Computed values

| crystal | space group | system | theory | remark | ionization energy [eV] | measured |
|---|---|---|---|---|---|---|
| BiLiCl4 | C2/m, no. 12 | two-dimensional structure, 2 layers | PBE0@PBE | - | 8.49 | - |
| Ga2SeS | - | neutral S-on-Se antisite in a sheet, 32-atom cell | LDA | - | 6.20 | - |
| silicon disulfide | P21/c, no. 14 | two-dimensional structure, 2 layers | PBE+D3(BJ) | - | 6.45 | - |
| (11-20)-oriented ordered Ga0.5Al0.5N surface | P3m1, no. 156 | 7.9 Å film | PBEsol | - | 5.75 | - |
| PbSn3O8 | Cmmm | (010) surface, 10.3 Å film | HSE06@PBE | - | 8.42 | - |
| InBiS3 | - | point defect Sn_In in a sheet, 1 in 7 | LDA | doubtful | 5.46 | - |
| (101)-oriented ordered Ba0.5Sr0.5Cl2 surface | P4/mmm, no. 123 | 4.1 Å film | PBE | - | 7.00 | - |
| In2PAs | R3m | (11-20) surface, 6.3 Å film | LDA | - | 5.16 | - |
| (101)-oriented ordered Ca2Si0.5Ge0.5 surface | P4/mmm, no. 123 | 16.4 Å film | RPBE | - | 2.71 | - |
| 3R-molybdenum(IV) sulfide | - | two-dimensional structure, 2 layers | HSE06@PBE | doubtful | 5.61 | MoS2 (2H monolayer, P63/mmc): ionisation energy 6.02 eV (monolayer, UPS) |
| (11-20)-oriented CaKCO3F surface | P-6m2, no. 187 | 10.2 Å film | PBEsol | - | 5.78 | - |
| WTeS | C2/m | sheet, 2 layers | RPBE | - | 4.42 | - |
| ScAlN2 | R-3m | (11-20) surface, 9.1 Å film | WC | - | 3.59 | - |
| (010)-oriented ordered Ge0.5Si0.5O2 surface | Cmmm, no. 65 | 12.3 Å film | r2SCAN | - | 8.15 | - |
| Ca3S2Se | P-6m2 | (11-20) surface, 6.0 Å film | r2SCAN | - | 4.53 | - |
| (11-20)-oriented ordered Rb0.5K0.5Cl surface | R-3m, no. 166 | 6.8 Å film | PBE | - | 5.42 | - |
| ordered GaTe0.5Se0.5 | R3m, no. 160 | two-dimensional structure, 3 layers | PBE+D3 | doubtful | 4.27 | - |
| (111)-oriented diamond cubic silicon surface | - | 9.4 Å film, hydrogen-capped | HSE06@PBE | - | 5.16 | - |
| Bi6Se2STe6 | - | two-dimensional structure | HSE06@PBE | - | 5.71 | - |
| InI | Cmcm | sheet, 2 layers | HSE06@PBE | - | 5.10 | - |
| Si3H | - | two-dimensional structure, with F for the outermost H | PBE0@PBE | - | 7.23 | - |
| (10-11)-oriented Cd2BaSb2 surface | P-3m1, no. 164 | 11.0 Å film | LDA | - | 3.81 | - |
| GeSb2SeTe3 | R3m, no. 160 | two-dimensional structure, 1 layer | HSE06 | doubtful | 4.98 | - |
| WSSe | R3m, no. 160 | two-dimensional structure, 1 layer | PBE+D3(BJ) | doubtful | 5.02 | - |
| zincite (zinc(II) oxide) | - | (10-10) facet, 14.2 Å film | r2SCAN | - | 5.87 | ionisation energy 7.82 eV ((10-10) face) |
| (11-20)-oriented ordered AlP0.75As0.25 surface | R3m, no. 160 | 9.8 Å film | LDA | - | 5.68 | - |
| SnS2 | - | neutral Sn-on-S antisite in a sheet, 36-atom cell | AM05 | doubtful | 5.45 | - |
| Cd2PI | P3m1 | (11-20) surface, 8.7 Å film | revTPSS | - | 5.25 | - |
| (010)-oriented silver copper sulfide surface | Cmcm, no. 63 | 6.7 Å film | PBEsol | - | 4.94 | - |
| wurtzite InAs | P63mc | (10-10) surface, 11.2 Å film | PBE0+D3(BJ) | - | 5.56 | InAs (F-43m): ionisation energy 5.3 eV (photoemission threshold) |
| ilmenite-type MgSnO3 | R-3 | (0001) surface, 4.7 Å film | PBE+D3(BJ) | - | 5.58 | - |
| ordered W0.5Mo0.5Se2 | Pmmn, no. 59 | two-dimensional structure, 2 layers | HSE06 | - | 5.42 | - |